First-principles data

When a (110) slab of Ru$_{4}$PdSi$_{5}$ (P4/mmm, no. 123) (film 6.2 angstroms in thickness) is calculated with r2SCAN+SOC, the calculated band gap is 0.00 eV.
We ran HSE06 on a (100) slab of YFeB (P4/nmm, no. 129) (film 3.5 angstroms in thickness) and found that its calculated band gap is 0.00 eV.
We ran r²SCAN on a (100) slab of Al$_{2}$BAs$_{3}$ (Imm2, no. 44) (film 11.2 angstroms in thickness) and found that its calculated band gap is 1.12 eV.
We ran DD-RSH-CAM on MgLaInSiO6 (I-4) and found that its calculated band gap is 4.08 eV.
When a 2D sheet of Te$_{2}$As$_{2}$Se (R$\bar{3}$m, no. 166) (3L) is calculated with rVV10, the calculated band gap is 0.44 eV. As measured, bulk Te2As2Se (amorphous) has an optical gap of 0.83 eV (298 K, glass; edge at 15% transmission, 0.178 cm thick (absorption about 8 cm-1), optical transmission).
When a (110) film of ScCuSe2 (about 11 Å thick (on the ordered crystal's own axes)) is calculated with GGA-PBEsol, the calculated band gap is 0.88 eV.
We ran GGA-PBEsol on a (110) slab of Sr$_{2}$Ca$_{2}$Mg (I4/mmm, no. 139) (film 14.7 angstroms in thickness) and found that its calculated band gap is 0.00 eV.
When Ta$_{2}$WMo (P4mm, no. 99) is calculated with v2-sregTM, the calculated band gap is 0.00 eV.
We ran GGA-PBEsol on MgHgSe2 (Pna21) and found that its calculated band gap is 0.78 eV.
When Mg$_{2}$Cd$_{3}$AgCu$_{2}$ (C222, no. 21) is calculated with HSE06, the calculated band gap is 0.00 eV.
When a (100) slab of AgCuF$_{3}$ (Pnma, no. 62) (film 8.3 angstroms in thickness) is calculated with r²SCAN, the calculated band gap is 0.46 eV.
We ran HSE03 on a (100) slab of Mg$_{3}$Zn$_{2}$ (Immm, no. 71) (film 4.4 angstroms in thickness) and found that its calculated band gap is 0.00 eV.
When a (110) slab of Cs$_{2}$Te$_{3}$ (Cmc2$_{1}$, no. 36) (film 20.6 angstroms in thickness) is calculated with GGA-PBEsol, the calculated band gap is 0.64 eV.
We ran rev-vdW-DF2 on a (100) slab of Mg$_{2}$ZnN$_{2}$ (C2/m, no. 12) (film 13.9 angstroms in thickness) and found that its calculated band gap is 0.56 eV.
We ran GGA-PBEsol on a (100) slab of CaPtGeSi$_{2}$ (I4mm, no. 107) (film 10.7 angstroms in thickness) and found that its calculated band gap is 0.00 eV.
When Mg3ZnGe2Si2O12 (P1) is calculated with vdW-DF-C09, the calculated band gap is 3.13 eV.
We ran MS-PBEl on Ag$_{3}$Te (Pm$\bar{3}$m, no. 221) and found that its calculated band gap is 0.00 eV.
When Zn$_{4}$AlIn$_{3}$N$_{4}$O$_{4}$ (P1, no. 1) is calculated with r²SCAN, the calculated band gap is 1.02 eV.
When a (11$\bar{2}$0) slab of BaAu$_{3}$Si (R3m, no. 160) (film 6.8 angstroms in thickness) is calculated with HSE06, the calculated band gap is 0.00 eV.
We ran HSE06+D3(BJ) on Bi$_{4}$S$_{3}$Te$_{3}$ (Cm, no. 8) and found that its calculated band gap is 0.65 eV. When Bi2Te1.5S1.5 (alloy, R-3m) is measured, the band gap is 0.2 eV (ARPES at 10-80 K).
When a (11$\bar{2}$0)-oriented film of BaAgSi (approximately 11 Å thick, indexed in the unit cell of the ordered structure) is calculated with HSE06, the calculated band gap is 0.00 eV.
When the (100) surface of Ni2GaGe2 (Pmmn) (6.0 Å film) is calculated with HISS+SOC, the calculated band gap is 0.00 eV.
When Zr2TaWSi2 (Pmn21) is calculated with TM, the calculated band gap is 0.00 eV.
We ran HSE06 on a (100) slab of V$_{7}$Si (I4/mmm, no. 139) (film 8.4 angstroms in thickness) and found that its calculated band gap is 0.00 eV.
When HfTiW$_{2}$As$_{4}$ (Cm, no. 8) is calculated with GGA-PBEsol, the calculated band gap is 0.00 eV.
We ran HSE06 on CaNi$_{4}$Sn$_{2}$ (I4/mcm, no. 140) and found that its calculated band gap is 0.00 eV.
When ZrPtZn (P-62m) is calculated with LDA, the calculated band gap is 0.00 eV.
When La$_{5}$AgIn$_{4}$ (P4/mmm, no. 123) is calculated with HSE12, the calculated band gap is 0.00 eV.
We ran r²SCAN on a 2D sheet of VOF$_{3}$ (P2$_{1}$/c, no. 14) (2L) and found that its calculated band gap is 3.87 eV.
We ran HSE06 on a (110) slab of HfTi$_{4}$MoN$_{6}$ (C2/m, no. 12) (film 8.6 angstroms in thickness) and found that its calculated band gap is 0.00 eV.
When a (010) slab of K$_{2}$CuNbSe$_{4}$ (Fddd, no. 70) (film 13.4 angstroms in thickness) is calculated with HSE06, the calculated band gap is 2.15 eV.
When Ni$_{4}$Cu (C2/m, no. 12) is calculated with HSE06 (remark: doubtful: the cell isn't fully relaxed), the calculated band gap is 0.00 eV.